First-principles data

Te3SeO12 (P4/m), pressure: 5 GPa / MACE-MPA-0 (machine-learned potential) / V/N: 12.5 Å^3/atom
zinc monoxide (P4/mmm) / vdW-DF-C09 (remark: doubtful: it relaxed to a cell whose proportions differ from the given one's by over 8%) / V/N: 12.5 Å^3/atom [experiment: ZnO (P63mc): volume = 11.90 Å³/atom (293 K, diffraction)]
α-trisilicon tetranitride (P31c), biaxially strained by +1.6% in the (10-10) plane / GFN1-xTB (tight binding) / V/N: 11.7 Å^3/atom [experiment: unstrained Si3N4 (P31c): volume = 10.49 Å³/atom (diffraction)]
titanium(III) nitride, biaxially strained by +1.5% in the (001) plane / optB88-vdW / V/N: 9.8 Å^3/atom [experiment: unstrained TiN (Fm-3m): volume = 9.49 Å³/atom (diffraction)]
dimercury oxide (Pn-3m), pressure: 2 GPa / MACE-MPA-0 (machine-learned potential) / V/N: 23.2 Å^3/atom
YAlN2 (P-6m2) / LDA / V/N: 13.5 Å^3/atom
cubic strontium titanium trioxide, pressure: 7.5 GPa / PBE / V/N: 11.8 Å^3/atom [experiment: SrTiO3 (Pm-3m) at ambient pressure: volume = 11.85 Å³/atom (diffraction)]
molybdenum(IV) telluride (P21/m), uniaxial strain ∥ [010]: -1% / rev-vdW-DF2 / V/N: 25.6 Å^3/atom [experiment: unstrained MoTe2 (P63/mmc): volume = 24.96 Å³/atom (diffraction)]
TlGaNP (R3m), pressure: 3 GPa / SevenNet-l3i5 (machine-learned potential) / V/N: 16.8 Å^3/atom
ordered NiGe0.5Si0.5 (Pmn21), biaxially strained by -1.5% in the (001) plane / PET-MAD-S 1.6 (machine-learned potential) / V/N: 12.4 Å^3/atom
Ti4VC2N3 (R3m) / PBEsol / V/N: 9.3 Å^3/atom
YInSc5N7 (Cm) / PET-OMAD-S (machine-learned potential) / V/N: 11.8 Å^3/atom
As3Fe2AlO9 (Cmmm) / PET-OMat-S (machine-learned potential) (remark: doubtful: it relaxed to a cell whose proportions differ from the given one's by over 8%) / V/N: 11.6 Å^3/atom
TlBiO3 (Pm-3m) / PW91 / V/N: 16.0 Å^3/atom
ordered Ge0.5Si0.5C (P-4m2), biaxially strained by -0.75% in the (001) plane / SevenNet-0+D3(BJ) (machine-learned potential) / V/N: 11.0 Å^3/atom
beta-cobalt metal / revPBE / V/N: 11.2 Å^3/atom [experiment: volume = 11.17 Å³/atom (diffraction)]
BaPO3 (P21/c), uniaxial strain ∥ [100]: +3% / PBEsol / V/N: 17.7 Å^3/atom
NaCu2 (Fd-3m) / MACE-MPA-0 (machine-learned potential) / V/N: 16.1 Å^3/atom
NbTiMoN3 (Amm2), biaxially strained by -0.8% in the (001) plane / PBEsol / V/N: 9.8 Å^3/atom
A15 triniobium aluminide (Pm-3n), uniaxial strain ∥ [110]: +0.5% / PET-OMat-S (machine-learned potential) / V/N: 17.7 Å^3/atom
rutile tantalum(IV) oxide (P42/mnm) / r²SCAN / V/N: 11.8 Å^3/atom [experiment: TaO2 (I41/a): volume = 11.31 Å³/atom (diffraction)]
orthorhombic tridymite (silicon(IV) oxide) (C2221), biaxially strained by +1.2% in the (001) plane / Tersoff (force field) / V/N: 15.9 Å^3/atom [experiment: unstrained SiO2 (C2221): volume = 15.08 Å³/atom (diffraction)]
δ-molybdenum mononitride (P63mc), uniaxial strain ∥ [0001]: -3% / PET-OMAD-S (machine-learned potential) / V/N: 9.7 Å^3/atom [experiment: unstrained MoN (P63mc): volume = 10.01 Å³/atom (diffraction)]
Sc5InN6 (Cmmm) / PBE / V/N: 11.8 Å^3/atom
zircon gadolinium orthovanadate, biaxially strained by +2% in the (001) plane / SevenNet-0 (machine-learned potential) / V/N: 14.6 Å^3/atom [experiment: unstrained GdVO4 (I41/amd): volume = 13.86 Å³/atom (293 K, diffraction)]
MgZn3Se4 (Pm-3m) / SevenNet-l3i5 (machine-learned potential) / V/N: 19.8 Å^3/atom
CuMnSb (I-4m2) / PET-OMat-S (machine-learned potential) / V/N: 19.0 Å^3/atom
ordered Mg0.5Hg0.5Te (P4/mmm) / PBEsol / V/N: 26.6 Å^3/atom
ScCu2GaO4 (P-3m1), -1.5% biaxial strain in the (0001) plane / PBEsol / V/N: 11.5 Å^3/atom
ordered Hf0.25Ti0.75O2 (C2/m), biaxially strained by +2% in the (100) plane / PBEsol / V/N: 11.1 Å^3/atom
cubic rhenium(VI) oxide / PBE / V/N: 13.5 Å^3/atom [experiment: volume = 13.02 Å³/atom (diffraction)]
SrGaAl2Si (P-3m1) / PBE / V/N: 23.5 Å^3/atom